{"formula": "strontium oxide", "sg": "P63/mmc", "case": "initially wurtzite", "xc": "RPBE", "formation enthalpy [eV/atom]": -2.54, "expt.": "SrO (Fm-3m): formation enthalpy -592 kJ/mol, or -3.07 eV/atom (298 K)"}
{"formula": "NiAl", "sg": "C2/m", "case": "+2% biaxial strain in the (010) plane", "xc": "LDA", "remark": "doubtful: the average over energy may be far from the value at the Fermi level itself, and can even change the other way", "DOS within ~0.2 eV of E_F [states/eV per atom]": 0.520}
{"formula": "ZrVSe4", "sg": "P4/mmm", "xc": "PET-OMat-S (machine-learned potential)", "shear modulus (VRH average) [GPa]": 8.97, "E_Hill [GPa]": 25.97}
{"formula": "PtCuSn2", "sg": "P-3m1", "xc": "GGA-PBEsol", "formation enthalpy [eV/atom]": -0.35}
{"formula": "LiLa4CoO8", "sg": "Cmmm", "xc": "PBE+U", "lattice parameter a [Å]": 5.326, "b lattice parameter [Å]": 12.99, "c [Å]": 5.331}
{"formula": "CuV2S4", "sg": "Fd-3m", "case": "1.5 GPa", "xc": "HSE", "net magnetic moment μ [Bohr magnetons per atom]": 0.43}
{"formula": "ZrSnS2Se2", "case": "two-dimensional crystal", "xc": "RPBE", "remark": "doubtful", "DOS within ~0.2 eV of E_F [states/eV per atom]": 0.128}
{"formula": "WO3", "sg": "Pm-3m", "xc": "GGA-PBE", "minimum optical phonon frequency ω_min at the Γ point (imaginary modes negative) [1/cm]": -289.6}
{"formula": "orthorhombic tridymite (silica)", "sg": "C2221", "xc": "GGA-PBE", "average electron effective mass [m₀]": 0.55, "expt.": "SiO2 (amorphous): electron mass 0.5 m_e (film, tunnelling effective mass, thermally grown thin oxide, Fowler-Nordheim tunnelling)"}
{"formula": "Ba2TiPbO6", "sg": "Fm-3m", "xc": "MACE-MPA-0 (machine-learned potential)", "minimum optical phonon frequency ω_min at the Γ point (imaginary modes negative) [1/cm]": 47.30}
{"formula": "GeSi2O6", "sg": "C2", "xc": "rigid-ion Morse (force field)", "shear modulus (VRH average) [GPa]": 32.11, "E_Hill [GPa]": 69.64}
{"formula": "Cs2MoCl3Br3", "sg": "R3m", "xc": "GGA-PBEsol", "net magnetic moment μ [Bohr magnetons per atom]": 0.22}
{"formula": "ordered In0.8Ga0.2Sb", "sg": "R3m", "xc": "vdW-DF", "remark": "doubtful", "DOS within ~0.2 eV of E_F [states/eV per atom]": 0.041}
{"formula": "lanthanum niobate", "sg": "P-4m2", "xc": "GGA-PBE", "mean atomic volume [Å³ per atom]": 12.8, "expt.": "LaNbO4 (C2/c): volume 13.95 Å³/atom (diffraction)"}
{"formula": "Mo2TiSe6", "sg": "P-3m1", "xc": "LDA", "DOS within ~0.2 eV of E_F [states/eV per atom]": 0.429}
{"formula": "ordered Cd0.5Zn0.5O", "sg": "P-4m2", "xc": "GGA-PBEsol", "C44 [GPa]": 35.89, "polycrystalline Poisson's ratio ν (Hill average)": 0.406, "longitudinal wave velocity of the polycrystalline aggregate [km/s]": 4.992, "transverse acoustic velocity v_T in polycrystalline form [km/s]": 1.987, "θ_D^el [K]": 278.7}
{"formula": "rhombohedral barium titanate", "sg": "R3m", "case": "uniaxial strain ∥ [0001]: +3%, transverse dimensions constant", "xc": "GGA-PBEsol", "energy difference ΔE with respect to the unstrained lattice [meV per atom]": 7.547, "stress along the uniaxial loading direction (positive for tension) [GPa]": 6.402}
{"formula": "CuGa2O4", "sg": "Fd-3m", "case": "on the lattice of CuRh2O4", "xc": "LDA", "net magnetic moment μ [Bohr magnetons per atom]": 0.13}
{"formula": "ordered In0.5GaAl0.5O3", "sg": "R3", "case": "(0001)-plane biaxial strain: -0.5%", "xc": "MACE-MPA-0+D3(BJ) (machine-learned potential)", "mean atomic volume [Å³ per atom]": 10.1}
{"formula": "RuCo2Si6", "sg": "P-3m1", "case": "20 GPa", "xc": "GGA-PBE", "mean atomic volume [Å³ per atom]": 12.4}
{"formula": "RuCo2Cu", "sg": "Cm", "case": "(100)-plane biaxial strain: -3%", "xc": "LDA", "net magnetic moment μ [Bohr magnetons per atom]": 0.65}
{"formula": "Cd2ZnO3", "sg": "P-6m2", "xc": "SevenNet-0 (machine-learned potential)", "remark": "without LO-TO splitting", "ω_max(Γ) [1/cm]": 457}
{"formula": "Hf3Ti2MoN6", "sg": "Pm", "xc": "r²SCAN", "DOS within ~0.4 eV of E_F [states/eV per atom]": 0.357}
{"formula": "Li2InScO4", "sg": "P-3m1", "xc": "MACE-MPA-0 (machine-learned potential)", "remark": "without LO-TO splitting", "ω_max(Γ) [1/cm]": 856}